ordered BeSe0.5S0.5 (No. 115) was studied in HSE (remark: doubtful: it includes the strain energy of another functional's geometry), where its mixing energy relative to BeSe and BeS in the F-43m structure equals 16.26 meV atom⁻¹. When ZrGeO4 (I41/a) is measured, the volume is 10.41 Å³/atom (diffraction). Within GGA-PBEsol, ZrGeO4 (No. 88) is found to have a cell volume per atom of 10.4 Å^3/atom. In the lab, NaCl (Fm-3m) shows a = 5.64 Å (298 K) and a density of 2.16 g/cm³ (300 K). Within GGA-PBEsol, rock-salt NaCl is found to have an a of 5.595 angstrom, a mass density of 2.217 g cm⁻³, a mean distance to the closest neighbouring atom of 2.797 angstrom and a shortest interatomic distance of 2.797 angstrom. SnCoRu2 (No. 225) was studied in GGA-PBE, where its N(E) within ~0.4 eV of EF equals 1.367 states/eV per atom, its spin polarization near the Fermi level equals -29.99 % and its maximum spin magnetic moment on a single atom equals 1.992 μ_B. A (010)-oriented surface of NiCoGeSi (No. 26) (5.9 Å thick) was studied in GGA-PBE, where its mean distance to the closest neighbouring atom equals 2.268 angstrom, its vertical distance between the film's topmost and bottommost nuclei equals 4.545 angstrom and its shortest interatomic distance equals 2.232 angstrom. Within WC, a (11-20)-oriented surface of Cd2AsCl (No. 156) (8.9 Å thick) is found to have an E_vac − E_VBM of 5.18 eV. Within HSE06@PBE, a (10-10) film of MgO (about 14 Å thick, with Cd for the outermost Mg) is found to have a calculated band gap of 2.89 eV. Zr substituting for Hf (next to 1 C and 5 N) in Hf4CN3 (C2/m) (25% Zr) was studied in GGA-PBEsol, where its N(E) within ~0.4 eV of EF equals 0.268 states/eV per atom. The (100) surface of Ti2Mo2CN (Imm2) (8.4 Å film) was studied in GGA-PBEsol, where its surface energy γ equals 2.20 J/m². Within revPBE, a (001)-oriented surface of KH (No. 225) (5.6 Å thick) (remark: doubtful: the cell, or its vacuum, may be too small for this result) is found to have an electron affinity χ of 0.75 eV. Within GGA-PBEsol, a neutral N vacancy (site 2 of 2) in delta-MoN (P63mc) (32-atom cell) is found to have a N(E) within ~0.4 eV of EF of 0.430 states/eV per atom. Within GFN1-xTB (tight binding), ordered Sn0.0625Si0.25Ge0.6875 (No. 6) is found to have a mixing energy relative to Sn5Ge11 and Si5Ge11 in the Pm structure of 8.935 meV atom⁻¹. A (10-10)-oriented surface of w-AlN (16.1 Å thick) was studied in SevenNet-0 (machine-learned potential), where its surface energy γ equals 2.08 J/m². Within BLYP+D3, a free-standing 2D crystal of ZnPS3 (No. 12) (layer count 3) is found to have an electron affinity χ of 3.50 eV. Within GGA-PBEsol, a (110)-oriented surface of Al2InScN4 (No. 74) (4.3 Å thick) is found to have a calculated smallest direct gap of 1.277 eV. Neutral H_i in MgC4H4O4 (No. 5) (26-atom cell, chemical potentials of the pure elements) was studied in GGA-PBEsol, where its defect formation energy equals 2.13 eV. Within GGA-PBEsol, the (11-20) surface of Cd2Zn3S3Se2 (R3m) (4.0 Å film) is found to have an electron affinity χ of 3.55 eV. Ga3InSe3S (No. 156) was studied in PBE+D3(BJ), where its a equals 3.794 angstrom and its c-axis length equals 16.13 angstrom. Within GGA-PBE, F_O (next to 1 Hf and 1 Pb) in HfPbBa2O6 (No. 123) (1/24 substitution) is found to have an a of 6.093 angstrom, a c-axis length of 4.273 angstrom, an avg. dopant–NN distance (2 neighbors) of 2.301 angstrom and a change in cell volume per atom of 2.051 %. As measured, undoped InN (P63mc) has a band gap of 0.7 eV (photoluminescence). Within mBJ, Al substituting for In in wurtzite InN (P63mc) (1 in 18) is found to have a calculated widest band gap in the vicinity of the Fermi level of 0.968 eV and a calculated electronic gap between occupied and empty levels of 0.968 eV. A (11-20)-oriented surface of MnSiSb2 (No. 156) (4.0 Å thick) was studied in GGA-PBEsol, where its surface energy γ equals 0.58 J/m². A neutral In vacancy in ScCu2InO4 (P-3m1) (32-atom cell) was studied in GGA-PBEsol, where its net spin magnetization integrated over the cell equals 3 μ_B and its maximum spin magnetic moment on a single atom equals 0.220 μ_B. Within PBE+D3(BJ), a free-standing 2D crystal of GeSe2 (No. 164) (layer count 2) is found to have an energy of cleavage of 0.39 J/m². Within GGA-PBEsol, a (001)-oriented surface of Sn4Ni3 (No. 12) (15.0 Å thick) is found to have a mean distance to the closest neighbouring atom of 2.547 angstrom, a vertical distance between the film's topmost and bottommost nuclei of 13.13 angstrom and a shortest interatomic distance of 2.462 angstrom.